Calculated properties

According to r2SCAN shifted to the HSE06 gap, PuCd₃O₆ [R3̄] has a long-wavelength index of refraction of 2.17, an optical permittivity ε_opt of 4.71, a refractive index n (λ = 589 nm) of 2.30, a long-wavelength refractive-index anisotropy of 0.021, an optical anisotropy Δn (589 nm) of 0.026 and an energy at which direct absorption first reaches 1 per micrometre of 2.58 eV. According to r2SCAN+rVV10, C₁₂H₁₂CdI₂N₆ [P1̄] has an effective mass of holes in the a direction of 0.28 m₀ and a hole eff. mass (21° from [011̄]) of 33 m₀. At the r2SCAN meta-GGA level, PdAg₂F₆ [P4₂/mnm] shows an average Bader volume of Ag of 18.9 Å3, an average Bader volume of Pd of 11.1 Å3 and an average Bader volume of F of 14.3 Å3. According to r2SCAN meta-GGA, HfNaKS₃ [C2/m] has a theoretical smallest direct gap of 2.84 eV and a theoretical energy gap including spin-orbit interaction of 2.55 eV. According to r2SCAN meta-GGA, Rh₅MoNb₄ [Pmmm] has an unscreened Drude plasma energy of 6.71 eV, a minimum unscreened plasma energy over polarizations of 6.03 eV, a lowest volume plasmon energy E_p of 9.76 eV, a fraction of incident sunlight absorbed by an opaque specimen of 33 %, a visible transmittance T_vis at a film thickness of 10 nm of 11 % and a spectral width of the indefinite-permittivity range of 0.00 eV. According to r2SCAN meta-GGA, CuSc₂Sb₄ [P4̄m2] has a formation energy from the elements of -0.57 eV/atom. According to r2SCAN meta-GGA, Pd₆Ca₅Sr [Immm] has an ε″ (interband, 0.5 eV) of 28, an ε″ (interband, 0.75 eV) of 40, an ε″ (interband, 1 eV) of 53, an ε″ (interband, 1.25 eV) of 35, an ε″ (interband, 1.5 eV) of 19 and an ε″ (interband, 2 eV) of 7.8. At the r2SCAN+rVV10 shifted to the HSE06 gap level, KRbSe₃ [Cmc2₁] shows a n (E ∥ a, λ = 589 nm) of 3.38, a refractive index along the b axis at 589 nm of 2.16 and an index of refraction along c at a wavelength of 589 nm of 2.58. At the r2SCAN meta-GGA level, Ga₈ZnPt₆ [R3̄] shows a shear elastic modulus of 49.9 GPa, a Young's modulus E of 135 GPa, a transverse contraction ratio of 0.36, a calculated density of 12.2 g/cc, a bulk modulus of 157 GPa and a universal anisotropy factor A_U of 0.15. According to r2SCAN+U+rVV10, nickel(II) selenite (NiSeO₃) [C2/m] has an average electron effective mass of 1.80 m₀. According to r2SCAN meta-GGA, Rh₄RuFe [Pmmm] has a worst-axis ρ_0λ of 12.8 ×10⁻¹⁶ Ω m². At the r2SCAN meta-GGA level, Mn₃Dy₂Si₅ [P4/mnc] (remark: 4f levels left out) shows a theoretical band gap of 0.00 eV. At the r2SCAN meta-GGA level, Zn₃AgLa [Cmcm] shows an average Bader volume of La of 23.6 Å3, an average Bader volume of Ag of 23.0 Å3 and an average Bader volume of Zn of 18.1 Å3. At the r2SCAN meta-GGA level, SrHfTaIr2 [I-4m2] shows a worst-axis ρ_0λ of 22.5 ×10⁻¹⁶ Ω m². According to r2SCAN+rVV10, Ni₂FrTe₃ [P3̄m1] has an average Bader volume of Fr of 43.3 Å3, an average Bader volume of Ni of 14.8 Å3 and an average Bader volume of Te of 37.1 Å3. At the r2SCAN meta-GGA level, titanium nickelide (TiNi) [I4/mmm] shows a mean atomic volume of 13.4 Å³ per atom. Measurements on TiNi (P21/m) find a volume of 13.70 Å³/atom (diffraction). At the r2SCAN meta-GGA level, Y₄SiAsS₂ [P2/m] shows a shear elastic modulus of 56.1 GPa, a Young's modulus E of 137 GPa, a transverse contraction ratio of 0.22, a calculated density of 4.67 g/cc, a bulk modulus of 81.8 GPa and a universal anisotropy factor A_U of 0.44. According to r2SCAN meta-GGA, Zn₆AuCa₂ [P3̄m1] has a formation energy from the elements of -0.34 eV/atom. At the r2SCAN meta-GGA level, La3Ag2Zn [P4/mmm] shows a worst-axis ρ_0λ of 23.0 ×10⁻¹⁶ Ω m². According to HSE06 hybrid DFT, K3Pu2HfSe6 [C2/m] has a theoretical band gap of 0.00 eV. According to r2SCAN meta-GGA, PtFe₂Mn [I4/mmm] has an ε″ (interband, 0.5 eV) of 26, an ε″ (interband, 0.75 eV) of 23, an ε″ (interband, 1 eV) of 26, an ε″ (interband, 1.25 eV) of 28, an ε″ (interband, 1.5 eV) of 34 and an ε″ (interband, 2 eV) of 27. According to r2SCAN+U shifted to the HSE06 gap, MnFr₂F₄ [I4/mmm] has a long-wavelength index of refraction of 1.60, an optical permittivity ε_opt of 2.57, a refractive index n (λ = 589 nm) of 1.62, a long-wavelength refractive-index anisotropy of 0.000, an optical anisotropy Δn (589 nm) of 0.000 and a reciprocal dispersive power of 69. According to HSE06 hybrid DFT, AgTl₂AsCl₆ [I4/m] has a theoretical band gap of 2.37 eV. At the r2SCAN meta-GGA level, BaCaZn2 [P4/mmm] shows a spectral width of the indefinite-permittivity range of 0.00 eV and a mean imaginary part of the interband dielectric function from 800 to 2500 nm of 34.